Benchmark for half-Heusler MgAgAs

### Lattice constant a
| source | value | notes |
|---|---|---|
| DFT (PBEsol) | 6.197 Å | calculated |
| lab | 6.24 Å | C1 type (fluorite-like) |

### Volume
| source | value | notes |
|---|---|---|
| DFT (PBE) | 21.21 Å³/atom | calculated |
| DFT (PBEsol) | 19.84 Å³/atom | calculated |
| PET-OMAD-S (machine-learned potential) | 19.85 Å³/atom | calculated |
| HSEsol | 19.62 Å³/atom | calculated |
| hybrid DFT (HSE06) | 20.84 Å³/atom | calculated |
| DFT-LDA | 19.21 Å³/atom | calculated |
| DFT (r2SCAN) | 20.61 Å³/atom | calculated |
| r2SCAN+rVV10 | 20.42 Å³/atom | calculated |
| lab | 20.25 Å³/atom | diffraction |